DFT results

* sulphur dioxide (space group P212121), at 8 GPa: r²SCAN+D3(BJ) volume 12.6 Å³/atom [lab value: SO2 (Aea2) at ambient pressure: volume 18.45 Å³/atom (143 K, diffraction)]
* ZrSn2 (space group Cmcm): SOGGA volume 22.1 Å³/atom
* Zr3TaC4 (space group Cmmm): PBEsol volume 12.2 Å³/atom
* Ru3NiSi2 (space group P-4m2): PET-OMat-S (machine-learned potential) volume 14.3 Å³/atom
* ordered GaAs0.8P0.2 (space group Imm2): PET-OMat-S (machine-learned potential) volume 23.2 Å³/atom
* YZrInAl (space group P4mm): r²SCAN volume 22.8 Å³/atom
* InGa4Al2Sb7 (space group R3m): PET-OMat-S (machine-learned potential) volume 31.0 Å³/atom
* RuTe2 (space group Pa-3): PBEsol volume 21.8 Å³/atom [lab value: volume 21.75 Å³/atom (diffraction)]
* Au2AgSb2Sn (space group P-4m2): r²SCAN volume 24.4 Å³/atom
* Ta2CoRu5 (space group I4/mmm), at 3 GPa: HSE06 volume 13.8 Å³/atom
* WZ indium(III) phosphide: PBEsol volume 25.4 Å³/atom [lab value: InP (F-43m): volume 25.41 Å³/atom (diffraction)]
* CuAlSSe (space group I212121): optB88-vdW volume 20.4 Å³/atom
* Al4PAs2Sb (space group R3m): GFN1-xTB (tight binding) volume 22.3 Å³/atom
* TiWP2 (space group P-3m1): optB88-vdW volume 15.0 Å³/atom
* La2GaTe (space group P4/mmm): r²SCAN volume 32.9 Å³/atom
* RbGaAsH (space group P3m1): MS2 volume 23.1 Å³/atom